Calculated properties

[r²SCAN] Ru2NiAl3 (P-3m1), +4.5% biaxial strain in the (0001) plane: cell volume per atom = 13.6 Å3/atom
[r2SCAN+D3(BJ)] SnPt2S4Se2 (P3m1, trigonal): cell volume per atom = 20.9 Å3/atom
[GGA-PBEsol] TiW3B4 (Pmm2, orthorhombic): cell volume per atom = 10.2 Å3/atom
[r2SCAN+D3(BJ)] ZrTeHI (R3m): cell volume per atom = 22.9 Å3/atom
[PET-OMAD-S (machine-learned potential)] Ga2AlN3 (I-4m2), +0.8% uniaxial strain along [110]: cell volume per atom = 11.1 Å3/atom
[HISS] TiTa2Nb3 (P4/mmm, tetragonal): cell volume per atom = 17.8 Å3/atom
[TPSS] Nb2Al (P63/mmc, hexagonal): cell volume per atom = 17.1 Å3/atom
[GGA-PBEsol] Mg2HgZn2O5 (R3m), at 12 GPa: cell volume per atom = 11.7 Å3/atom
[r²SCAN] BeCd4Se5 (R3m, rhombohedral): cell volume per atom = 26.5 Å3/atom
[PET-OMat-S (machine-learned potential)] WN (Cm, monoclinic): cell volume per atom = 11.1 Å3/atom; vs experimental value: WN (P-6m2): volume 10.23 Å³/atom (diffraction)
[PET-MAD-S 1.6 (machine-learned potential)] ordered AlP0.4As0.2Sb0.4 (I-4m2, tetragonal): cell volume per atom = 24.4 Å3/atom
[HSE] MoC (Cmcm, orthorhombic), at 8 GPa: cell volume per atom = 10.5 Å3/atom
[LDA] ordered Cd0.2Zn0.8Te (P3m1, trigonal): cell volume per atom = 28.5 Å3/atom
[HISS] HfIr2Zn (Fm-3m): cell volume per atom = 15.2 Å3/atom
[r²SCAN] ordered BeSiP1.5Sb0.5 (C2, monoclinic): cell volume per atom = 18.4 Å3/atom
[r²SCAN] cubic Laves phase TiCo2: cell volume per atom = 11.9 Å3/atom; vs experimental value: volume 12.55 Å³/atom (diffraction)
[r²SCAN] K5CuSb2 (R-3m, rhombohedral): cell volume per atom = 35.8 Å3/atom
[GGA-PBEsol] KTlI2 (R3m, rhombohedral): cell volume per atom = 42.3 Å3/atom
[r2SCAN+D3(BJ)] SrZnC2O6 (R-3), +1.5% biaxial strain in the (10-10) plane: cell volume per atom = 11.6 Å3/atom
[GGA-PBEsol] BaZn (R-3m, rhombohedral): cell volume per atom = 37.3 Å3/atom
[r²SCAN] Zn2CoSn (P63/mmc): cell volume per atom = 15.6 Å3/atom
[HISS] Mo3Ni2 (C2/m, monoclinic): cell volume per atom = 13.2 Å3/atom
[PET-OMat-S (machine-learned potential)] In4N3As (P3m1), -1.2% uniaxial strain along [0001]: cell volume per atom = 18.8 Å3/atom
[optPBE-vdW] NaIO3 (R3c, rhombohedral): cell volume per atom = 15.9 Å3/atom; vs experimental value: NaIO3 (Pna21): volume 14.94 Å³/atom (diffraction)
[TPSS] HfAl5 (Cmmm, orthorhombic): cell volume per atom = 16.7 Å3/atom
[GGA-PBEsol] Ta2CrIr (P4/mmm, tetragonal), at 8 GPa: cell volume per atom = 14.7 Å3/atom
[HSE] Cu6SnWSe4S4 (Imm2, orthorhombic), +2.4% biaxial strain in the (010) plane: cell volume per atom = 22.2 Å3/atom
[HSE] LaCo2SbAs (Fmm2) (remark: doubtful): cell volume per atom = 20.5 Å3/atom
[rVV10] WMo2S2Se4 (Cm, monoclinic): cell volume per atom = 20.4 Å3/atom
[r²SCAN] AgAsF4 (P4/mmm, tetragonal): cell volume per atom = 13.1 Å3/atom
[GGA-PBEsol] ordered Ba0.75Ca0.25ZnGe (C2/m, monoclinic): cell volume per atom = 25.3 Å3/atom
[PET-OMat-S (machine-learned potential)] Co2Si (P-62m, hexagonal): cell volume per atom = 11.2 Å3/atom; vs experimental value: Co2Si (Pnma): volume 10.89 Å³/atom (diffraction)